r²SCAN run on SrTa2O6 [C2/c] finished: electronic permittivity by r2SCAN = 4.36
r²SCAN run on wurtzite LiCl finished: electronic permittivity by r2SCAN = 2.38; vs observed: LiCl (NaCl type, Fm-3m): electronic permittivity 2.7 (infrared reflectivity oscillator fit)
r²SCAN run on ferroelectric orthorhombic HfO2 finished: electronic permittivity by r2SCAN = 4.70; vs observed: HfO2 (phase not stated): electronic permittivity 4 (refractive index squared)
r²SCAN run on delafossite CuAlO2 [R-3m] finished: electronic permittivity by r2SCAN = 5.26; vs observed: electronic permittivity 3.6 (single crystal, along c, refractive index from interference fringes)
r²SCAN run on PtIn6Ge2O9 [Fm-3m, No. 225] finished: electronic permittivity by r2SCAN = 6.26
r²SCAN run on wurtz-stannite Ag2CdGeS4 finished: electronic permittivity by r2SCAN = 6.28
r²SCAN run on rubidium tin oxide (Rb2Sn3O7) [Pnma, No. 62] finished: electronic permittivity by r2SCAN = 3.54